Calculated properties

In3Al4P3As4 [R3m], under an applied pressure of 3 GPa by DFT-PBEsol → volume 23.0 Å³/atom
indium gallium aluminum nitride (In2GaAlN4) [P3m1], biaxial ε_∥ = -1.6%, (0001) plane by MACE-MPA-0 (machine-learned potential) → volume 13.2 Å³/atom
iridium boride (Ir5B4) [P63/mmc], biaxial ε_∥ = +1%, (0001) plane by DFT-PBEsol → volume 11.1 Å³/atom
GeSiN2O [Cm], biaxial ε_∥ = -0.75%, (001) plane by DFT-PBE → volume 12.9 Å³/atom
potassium tantalum vanadium oxide (K2TaVO6) [Amm2], biaxial ε_∥ = -0.75%, (001) plane by DFT-PBEsol → volume 12.2 Å³/atom
Th2SbN2 [I4/mmm], under an applied pressure of 2 GPa by PET-OMat-S (machine-learned potential) → volume 22.3 Å³/atom; vs experiment: Th2SbN2 (I4/mmm) at ambient pressure: volume = 22.25 Å³/atom (diffraction)
Sr2MnFeO6 [P4/mmm], +1.6% biaxial strain in the (100) plane by PW91 → volume 11.7 Å³/atom
cubic lead hafnate [Pm-3m] by PET-OMat-S (machine-learned potential) → volume 14.3 Å³/atom; vs experiment: PbHfO3 (Pbam): volume = 13.97 Å³/atom (diffraction)
tetragonal Ba122 [I4/mmm], -1.6% [001] uniaxial strain by DFT-PBE → volume 20.1 Å³/atom; vs experiment: unstrained BaFe2As2 (I4/mmm): volume = 20.43 Å³/atom (293 K, diffraction)
scandium gallium nitride (Sc2GaN3) [Cm] by PET-OMAD-S (machine-learned potential) → volume 12.5 Å³/atom
TaNbCN [Cm], +1.2% [100] uniaxial strain by optB88-vdW → volume 11.4 Å³/atom
HgGeO3 [R32], at 3 GPa by DFT-PBEsol → volume 11.5 Å³/atom
GeZr4O10 [I4/mmm] by PET-OMAD-S (machine-learned potential) → volume 10.5 Å³/atom
CSi3 [R3m] by PET-OMAD-S (machine-learned potential) → volume 14.5 Å³/atom
NbPBr [P-6m2] by PBE+D3(BJ) → volume 19.4 Å³/atom
AgInAsCl [P3m1], biaxial ε_∥ = +2%, (0001) plane by DFT-PBEsol → volume 27.9 Å³/atom